crystal; space group; system; method; volume per atom [Å3/atom]; observed
Ti2VMo2; No. 166; under 2 GPa pressure; PET-OMAD-S (machine-learned potential); 14.7; -
SrMoS4; No. 141; -; PET-OMAD-S (machine-learned potential); 28.0; -
In2Ga2Bi2AsSb; No. 5; -; PET-OMat-S (machine-learned potential); 33.2; -
Li2UO4; Cmmm; -; r2SCAN meta-GGA; 12.8; Li2UO4 (Pnma): volume = 11.73 Å³/atom (diffraction)
niobium triselenide (NbSe3); No. 11; -; r2SCAN+D3(BJ); 21.2; -
TiSiP; P4/nmm; -; PET-MAD-S 1.6 (machine-learned potential); 14.6; -
Co5Hg; Cmmm; -; MACE-MPA-0 (machine-learned potential); 12.6; -
Ca3Ni8In; No. 160; under 15 GPa pressure; SG4; 13.0; -